With N12, we obtain for Ga$_{3}$Al$_{2}$P$_{3}$As$_{2}$ [Imm2, #44] a conduction-band effective mass of 0.28 m₀.
With HSE06, we obtain for TaRh$_{2}$Zn [P4/mmm, #123] an atomic volume of 14.6 Å³/atom.
Calculations on In$_{2}$Al$_{2}$P$_{3}$As [R3m, #160] (+3% biaxial strain in the (0001) plane) with GGA-PBEsol yield a minimum optical phonon frequency ω$_{min}$ at the Γ point (imaginary modes negative) of 41.17 cm^-1.
With GW (G₀W₀@r2SCAN), we obtain for CaPbF6 [Fm-3m] (at 6 GPa) a calculated minimum vertical band gap of 8.077 eV.
With r²SCAN, we obtain for PbSnSSe [P2/m] (+1.6% biaxial strain in the (010) plane, other dimensions held) (remark: without LO-TO splitting) a highest Γ-point phonon frequency of 198 cm^-1.
With EAM (force field), we obtain for Cu$_{8}$Ag [I4/mmm, #139] a G$_{VRH}$ of 23.32 GPa, a polycrystalline Young's modulus (Hill) of 65.51 GPa, an elastic modulus C$_{11}$ of 154.4 GPa, an elastic modulus C$_{12}$ of 73.56 GPa, an elastic modulus C$_{13}$ of 112.6 GPa and an elastic modulus C$_{33}$ of 133.3 GPa.
Calculations on Hg$_{2}$Al [P6$_{3}$mc, #186] with GGA-PBEsol yield a formation energy per atom of 0.07 eV per atom.
Calculations on GeSi$_{2}$ [C2/m, #12] with r²SCAN yield a lattice parameter a of 12.92 Å, a length of lattice vector b of 3.899 Å, a cell length c of 5.511 Å, a density of 3.406 g/cc, a mean nearest-neighbor separation of 2.368 Å and an angle β between the conventional lattice vectors a and c of 115.2 degrees.
Calculations on TaTi2SiC4 [P3m1] with LDA (remark: doubtful: it includes the strain energy of another functional's geometry) yield a formation energy per atom of -0.06 eV per atom.
With HSE06, we obtain for La$_{6}$AsP$_{2}$Sb$_{3}$ [C2/m, #12] a calculated electronic band gap of 0.00 eV.
Calculations on SrB$_{2}$PtO$_{6}$ [R$\bar{3}$, #148] (at 8 GPa) with r²SCAN yield a minimum optical phonon frequency ω$_{min}$ at the Γ point (imaginary modes negative) of 129.2 cm^-1, an ε$_{∞}$ (isotropic average) of 4.095, a polarization-averaged long-wavelength refractive index of 2.023 and a birefringence Δn (n$_{e}$ − n$_{o}$) of -0.339.
Calculations on Sc$_{2}$InAl$_{3}$N$_{6}$ [P$\bar{3}$m1, #164] (+0.8% biaxial strain in the (0001) plane) with r²SCAN yield an ε$_{⊥}$ (normal to the (0001) plane) of -0.278 %.
With r2SCAN+SOC, we obtain for Ti$_{3}$W$_{5}$ [Pmm2, #25] a formation energy per atom of 0.08 eV per atom.
Calculations on BaPbTe$_{2}$ [R$\bar{3}$m, #166] with GGA-PBEsol yield a formation energy per atom of -1.05 eV per atom.
When unstrained SnO2 (P42/mnm) is measured, the volume is 11.92 Å³/atom (diffraction). With optPBE-vdW, we obtain for stannic oxide [Pbca, #61] (+1.5% biaxial strain in the (001) plane) an atomic volume of 11.7 Å³/atom.
With DSH, we obtain for Ba$_{4}$As$_{2}$HBr [R$\bar{3}$m, #166] (+1.5% biaxial strain in the (0001) plane) a calculated electronic band gap of 2.59 eV.